## WZ InP
WC results
remark: without LO-TO splitting
maximum zone-center phonon frequency (no LO-TO splitting): 329 1/cm
experimental value: InP (zinc blende, F-43m): highest zone-centre phonon = 305 cm⁻¹ (single crystal, 300 K, Raman scattering)

## LiNbO2 [P63/mmc]
MACE-MPA-0 (machine-learned potential) results
remark: without LO-TO splitting
maximum zone-center phonon frequency (no LO-TO splitting): 535 1/cm

## 1T-PtSe2 [P-3m1], -3% biaxial strain in the (0001) plane
PBE+D3(BJ) results
remark: without LO-TO splitting
maximum zone-center phonon frequency (no LO-TO splitting): 223 1/cm

## Mg2OsH6 [Fm-3m], +1% biaxial strain in the (111) plane
SevenNet-0 (machine-learned potential) results
remark: without LO-TO splitting
maximum zone-center phonon frequency (no LO-TO splitting): 2443 1/cm

## ZrIr2 [Fd-3m]
PET-OMAD-S (machine-learned potential) results
remark: without LO-TO splitting
maximum zone-center phonon frequency (no LO-TO splitting): 265 1/cm

## SnGeSiO6 [P2]
rigid-ion Morse (force field) results
remark: without LO-TO splitting
maximum zone-center phonon frequency (no LO-TO splitting): 1050 1/cm

## Li4SrSe2I2 [P4/mmm]
DFT (PBEsol) results
remark: without LO-TO splitting
maximum zone-center phonon frequency (no LO-TO splitting): 412 1/cm

## CaIr2As2 [I4/mmm]
PET-OMat-S (machine-learned potential) results
remark: without LO-TO splitting
maximum zone-center phonon frequency (no LO-TO splitting): 251 1/cm

## MoSTe [R3m], -1.6% biaxial strain in the (0001) plane
r2SCAN+D3(BJ) results
remark: without LO-TO splitting
maximum zone-center phonon frequency (no LO-TO splitting): 424 1/cm

## CuGaPCl [R3m]
PET-MAD-S 1.6 (machine-learned potential) results
remark: without LO-TO splitting
maximum zone-center phonon frequency (no LO-TO splitting): 398 1/cm

## CaF2-type CoSi2, +3% uniaxial strain along [111]
DFT (PBE) results
remark: without LO-TO splitting
maximum zone-center phonon frequency (no LO-TO splitting): 327 1/cm

## NiO, 2D sheet
SevenNet-0 (machine-learned potential) results
remark: without LO-TO splitting
maximum zone-center phonon frequency (no LO-TO splitting): 294 1/cm

## RuFe [Pm-3m]
PET-OMat-S (machine-learned potential) results
remark: without LO-TO splitting
maximum zone-center phonon frequency (no LO-TO splitting): 202 1/cm

## LuTaO4 [P-4m2]
DFT (PBEsol) results
remark: without LO-TO splitting
maximum zone-center phonon frequency (no LO-TO splitting): 675 1/cm

## wurtzite GaAs, -1.5% biaxial strain in the (0001) plane
PET-OMAD-S (machine-learned potential) results
remark: without LO-TO splitting
maximum zone-center phonon frequency (no LO-TO splitting): 264 1/cm
experimental value: GaAs (P63mc): highest zone-centre phonon = 267 cm⁻¹ (nanostructure, Raman scattering at room temperature)

## WNbO4 [Cmmm]
PET-OMat-S (machine-learned potential) results
remark: doubtful: it relaxed to a cell whose proportions differ from the given one's by over 8%; without LO-TO splitting
maximum zone-center phonon frequency (no LO-TO splitting): 679 1/cm

## Mg2ZnO3 [P-3m1], +3% uniaxial strain along [0001]
DFT (PBE) results
remark: without LO-TO splitting
maximum zone-center phonon frequency (no LO-TO splitting): 589 1/cm

## ordered Ge0.9Si0.1 [I-4m2], +0.75% shear strain between [100] and [001]
GFN1-xTB (tight binding) results
remark: without LO-TO splitting
maximum zone-center phonon frequency (no LO-TO splitting): 312 1/cm

## ordered Mg0.5Cd0.25Zn0.25O [P3m1], -2% biaxial strain in the (11-20) plane
PET-OMat-S (machine-learned potential) results
remark: without LO-TO splitting
maximum zone-center phonon frequency (no LO-TO splitting): 614 1/cm

## Al3GaN4 [Pm-3m], at 6 GPa
DFT (PBEsol) results
remark: without LO-TO splitting
maximum zone-center phonon frequency (no LO-TO splitting): 698 1/cm

## KNi2Se2 [I4/mmm], +2% biaxial strain in the (001) plane
PET-MAD-S 1.6 (machine-learned potential) results
remark: without LO-TO splitting
maximum zone-center phonon frequency (no LO-TO splitting): 215 1/cm

## CaZn2PAs [P2/m]
PET-MAD-S 1.6 (machine-learned potential) results
remark: without LO-TO splitting
maximum zone-center phonon frequency (no LO-TO splitting): 287 1/cm

## SnSi5 [P3m1]
DFT (PBEsol) results
remark: without LO-TO splitting
maximum zone-center phonon frequency (no LO-TO splitting): 481 1/cm

## WVMo2O8 [Pmmm]
SevenNet-0 (machine-learned potential) results
remark: doubtful: it relaxed to a cell whose proportions differ from the given one's by over 8%; without LO-TO splitting
maximum zone-center phonon frequency (no LO-TO splitting): 751 1/cm